DFT results

Calculations on CaNaClBr2 (Cmcm) with SCAN0 yield a calculated widest gap near the Fermi level of 6.589 eV and a calculated gap between filled and empty levels of 6.589 eV.

Calculations on mercury zinc telluride (Hg2Zn5Te7) (I-4m2) with DSH yield a calculated widest gap near the Fermi level of 1.452 eV and a calculated gap between filled and empty levels of 1.452 eV.

Calculations on Ti2ZrSiO8 (Cmmm) with r²SCAN yield a calculated widest gap near the Fermi level of 2.228 eV and a calculated gap between filled and empty levels of 2.228 eV.

With HSE, we obtain for Ge4Si3 (I-4m2) a calculated widest gap near the Fermi level of 0.936 eV and a calculated gap between filled and empty levels of 0.936 eV.

Calculations on the point defect V_Te⁰ in Pb5S2SeTe2 (C2/m) (30-atom simulation cell) with HSE yield a calculated widest gap near the Fermi level of 0.569 eV and a calculated gap between filled and empty levels of 0.526 eV.

Calculations on the point defect O_F in lithium hexafluorotitanate (P-31m) (16.7% O-doped) with DSH (remark: doubtful) yield a calculated widest gap near the Fermi level of 7.112 eV.

With DFT-LDA, we obtain for the point defect V_P⁰ (next to 2 Al and 2 In) in indium aluminum phosphide (In2AlP3) (C2221) (24-atom simulation cell) a calculated widest gap near the Fermi level of 0.407 eV and a calculated gap between filled and empty levels of 0.000 eV.

With HSE, we obtain for the point defect Ba_Hf in hafnium germanate (I41/a) (1 of 4 replaced) a calculated widest gap near the Fermi level of 4.300 eV, a calculated gap between filled and empty levels of 0.223 eV, a net spin moment of the cell of 2 μB and a largest spin moment on one atom of 0.345 μB.

Calculations on the point defect Vac_O⁰ (site 2 of 5) in tantalum vanadium oxide (TaVO5) (Pmc21) (28-atom simulation cell) with r²SCANh yield a calculated widest gap near the Fermi level of 1.123 eV, a calculated gap between filled and empty levels of 0.000 eV, a net spin moment of the cell of 2 μB and a largest spin moment on one atom of 0.325 μB.

With OFR2, we obtain for the point defect Hg_i⁰ in magnesium cadmium mercury telluride (MgCd2Hg2Te5) (Cm) (30-atom simulation cell) a calculated widest gap near the Fermi level of 0.663 eV and a calculated gap between filled and empty levels of 0.663 eV.

With r²SCAN+rVV10, we obtain for MoTe2 (P-6m2) a calculated widest gap near the Fermi level of 0.944 eV and a calculated gap between filled and empty levels of 0.944 eV. In the lab, MoTe2 (2H (alpha), P63/mmc) shows a band gap of 0.96 eV (77 K, scanning tunneling spectroscopy).

With DFT-LDA, we obtain for the point defect Ag_i⁰ in silver indium sulfide (R3m) (28-atom simulation cell) a calculated widest gap near the Fermi level of 0.342 eV and a calculated gap between filled and empty levels of 0.000 eV. As measured, undoped AgInS2 (chalcopyrite, I-42d) has a band gap of 1.9 eV (direct, at unspecified low temperature, electroreflectance).